DFT results

We ran PBEsol on tetragonal TaFe6Cd (P4/mmm) (on the lattice of TaFe6Ga) and found that its net magnetic moment is 1.49 μB/atom.

We ran r²SCAN+rVV10 on monoclinic Au2Co2TeO6 (C2/m) (on the lattice of Ag2Co2TeO6) and found that its net magnetic moment is 0.54 μB/atom.

When rhombohedral ErTlS2 (R-3m) is calculated with PBEsol, the net magnetic moment is 0.72 μB/atom.

We ran PBEsol on rhombohedral Co5In2Ni (R3m) (on the lattice of Co5Pd2Ni) and found that its net magnetic moment is 0.96 μB/atom.

When CeFe2Al3 (P6/mmm) is calculated with LDA (remark: not the ground state), the net magnetic moment is 0.22 μB/atom.

As measured, MnAlGe (Cu2Sb type, P4/nmm) has a saturation moment per atom of 0.567 μB (spontaneous moment). We ran PBEsol on orthorhombic manganese aluminum germanide (MnAlGe) (Pmmn) (spins up-up-down-down) and found that its net magnetic moment is 0.00 μB/atom.

When Ir7Ni3 (C2/m) (+1.5% biaxial strain in the (001) plane) is calculated with PBEsol (remark: doubtful), the net magnetic moment is 0.13 μB/atom.

We ran r²SCAN on hexagonal TiNi6Zn (P-6m2) and found that its net magnetic moment is 0.11 μB/atom.

We ran optB88-vdW on monoclinic BaAg2IrF8 (P2/m) and found that its net magnetic moment is 0.08 μB/atom.

In experiments on MnPd2Sb (Fm-3m), the saturation moment per atom is 1.1 μB (powder). We ran WC on Heusler MnPd2Sb and found that its net magnetic moment is 1.08 μB/atom.

We ran LDA on tetragonal Hf5Fe4Ga (P4/mmm) and found that its net magnetic moment is 0.05 μB/atom.

When cubic TaFe (Pm-3m) (spins parallel) is calculated with PBEsol+SOC, the net magnetic moment is 0.47 μB/atom.

When rhombohedral MoCo (R-3m) is calculated with LDA (remark: not the ground state), the net magnetic moment is 0.00 μB/atom.

When TiFePtNi (P4mm) (on the lattice of MnFePtNi) is calculated with PBEsol, the net magnetic moment is 0.63 μB/atom.

We ran r²SCAN on monoclinic Ir4Mn (C2/m) and found that its net magnetic moment is 0.00 μB/atom.

We ran MVS on tetragonal GdCu2P2 (I4/mmm) and found that its net magnetic moment is 1.40 μB/atom.

We ran Hartree-Fock on Ba2VO3H (Immm) and found that its net magnetic moment is 0.00 μB/atom.

When Fe3In2 (R-3m) is calculated with r²SCAN, the net magnetic moment is 1.40 μB/atom.

We ran N12 on tetragonal Mn2Fe3Co2Ni3 (P4/mmm) and found that its net magnetic moment is 1.01 μB/atom.

We ran r²SCAN on tetragonal LaMnSb2 (P4/nmm) and found that its net magnetic moment is 0.00 μB/atom.

We ran r²SCAN on tetragonal LiMnBi (P4/nmm) (on the lattice of LiMnSb) and found that its net magnetic moment is 1.62 μB/atom.

We ran LDA on trigonal VPt2S6 (P-3m1) (at 2 GPa) and found that its net magnetic moment is 0.13 μB/atom.

When monoclinic MnSbS2Br (C2/m) is calculated with PBEsol, the net magnetic moment is 1.00 μB/atom.

We ran LDA on rhombohedral Mn2Cr3GaS8 (R-3m) (remark: not the ground state; doubtful: the run may have ended in a false, metastable or unconverged electronic or spin state) and found that its net magnetic moment is 0.00 μB/atom.